First-principles data

| Formula | Symmetry | System | observed | Method | Remark | Result |
|---|---|---|---|---|---|---|
| MgMnCo3Ge | P6_3mc, hexagonal | - | - | r2SCAN+rVV10 | - | formation energy from the elements -0.15 eV/atom |
| Co5Ni3 | Pn-3m | - | - | r²SCAN | - | computed E_gap 0.00 eV |
| ZrFeSi | Pnma, orthorhombic | no spin | - | r²SCAN | - | ρ 6.58 g/cc; cohesion energy 5.63 eV/atom; N(EF) 0.325 per eV per atom |
| AlV14N15 | R-3m, rhombohedral | - | - | r²SCAN | - | formation energy from the elements -1.34 eV/atom |
| PtSi | P2_13, cubic | - | PtSi (Pnma): formation enthalpy -120 kJ/mol (298.15 K) | r²SCAN | - | formation energy from the elements -0.45 eV/atom |
| BaNiC | P3, trigonal | - | - | r²SCAN | the magnetic order is undecided | site magnetic moment (max.) 0.79 μ_B; volume magnetization μ0M 0.07 T; absolute spin polarisation at the Fermi level 39 %; energy change from FM to the most stable non-FM ordering 0.0 meV per magnetic atom |
| SrAlO2F | P1, triclinic | - | - | r²SCAN | - | formation energy from the elements -3.55 eV/atom |
| ZrCo4Cd | F-43m, cubic | - | - | r²SCAN | - | net spin moment 0.97 μB/atom |